Li2SrI4 (#12) by r2SCAN+rVV10 → elongation ratio of the Wulff shape 1.031, flatness of the equilibrium crystal shape 1.63, largest {hkl} Wulff area fraction 27 %, mean surface energy of the equilibrium morphology 0.21 J m-2, formation energy of a 5 nm nanoparticle -1.522 eV/atom, Wulff crystal sphericity 0.89
K2NiF4-type Ba2ZrO4, Zr antisite on the Ba site by the study of a defect in DD-RSH-CAM (with r2SCAN's lattice and size correction) → EC − ED (DD-RSH-CAM) 0.70 eV, DD-RSH-CAM depth of the defect's deepest level from the nearer band edge 0.80 eV
BiScO3 (C2/c) by hybrid DFT (HSE06) → calculated bandgap 4.00 eV
TiS2 (#166) by rev-vdW-DF2 → volume 20.7 Å³/atom [expt.: TiS2 (C2/m): volume 39.12 Å³/atom (diffraction)]
KV3O7 (C2/m), element: V by PBEsol+U+V (U and V by linear response) → highest PBEsol+U+V on-site magnetic moment 0.75 μB
Hg3BeSe4 (#121), Cu interstitial defect by r2SCAN+rVV10 (remark: may include the filling of a band) → binding energy of an extra copper atom to the host lattice -1.27 eV
Cs2BeF4 (#62) by G0W0 from r2SCAN → calculated Eg^G₀W₀ 11.56 eV
Ti2IrGa3 (#194), (21-30)-oriented surface by DFT (r2SCAN) → E_vac − EF 4.20 eV